Formula, Space group, Case, Theory, Formation energy [eV atom⁻¹], experimental value
Th5SbTe4, P4/mmm, -, r2SCAN+rVV10, -1.2, -
monoclinic Sm2C2Te, C2/c, -, r²SCAN, -0.9, -
tetragonal Sn2MoO6, P4_2/mnm, -, r²SCAN, -1.9, -
Cu15Mg8NiO32, C2/m, -, r2SCAN+U, -1.2, -
Co2FeAl, Fm-3m, -, r²SCAN, -0.4, "Co2FeAl (alloy, Pm-3m): formation enthalpy -90 kJ/mol (298 K, high-temperature direct synthesis calorimetry)"
trigonal K2Ca2Si2O7, P-31m, -, r2SCAN+rVV10, -3.0, -
rhombohedral Li3Ga14, R3m, -, r2SCAN+rVV10, -0.2, -
Y3Cu2Ga, Cmcm, -, r²SCAN, -0.4, -
trigonal Nd6Ge3Se14, P3, -, r2SCAN+rVV10, -1.6, -
weberite-type cadmium pyroantimonate, -, -, HSE, -1.4, -
triclinic Hg8Cd15PdSe16S8, P1, -, r2SCAN+rVV10, -0.5, -
tetragonal CaMg9Au2, I4_1/amd, -, r²SCAN, -0.3, -
perovskite strontium stannate, Pnma, -, r2SCAN0, -2.5, -
Y2O2Te, I4/mmm, -, HSE, -3.1, -
ilmenite-type silver antimonate, -, -, r²SCAN, -1.1, -
hexagonal LaPdTl, P-62m, -, r²SCAN, -0.8, -
monoclinic ScIBr2, C2/m, -, r2SCAN+rVV10, -1.8, -
KCuTe, P4/nmm, -, r2SCAN+rVV10, -0.6, -
CaHPO4, P1, -, r²SCAN, -2.6, CaHPO4 (P-1): formation enthalpy -435.2 kcal/mol (298 K)
rhombohedral ordered MgTe0.25Se0.75, R-3m, -, r2SCAN+rVV10, -1.3, -
orthorhombic Pr2Ni2Au, Cmmm, -, r²SCAN, -0.5, -
monoclinic Ti3Pt7, C2/m, -, r²SCAN, -0.9, -
monoclinic LaSc3Se6, P2_1/m, -, r2SCAN+rVV10, -2.1, -
orthorhombic Y2Ge3, Immm, -, r²SCAN, -0.8, -
TiNiSi-type MnNiSi, -, -, r2SCAN+rVV10, -0.5, -
MoSi2-type FeAl2, -, spin polarization neglected, r²SCAN, -0.3, "FeAl2 (P-1): formation enthalpy -18.9 kcal/mol, or -0.273 eV/atom (298 K)"
trigonal Hf2TiC3, P-3m1, -, r²SCAN, -1.0, -
rhombohedral Y3ScO6, R-3, -, r²SCAN, -3.9, -
monoclinic Ca2Al3Ge, Cm, -, r²SCAN, -0.4, -
trigonal MnFeGe, P3m1, -, r²SCAN, 0.0, -
Tb2PtZn, P21/m, -, r²SCAN, -0.9, -
ZrAsTe, Immm, -, r²SCAN, -1.0, -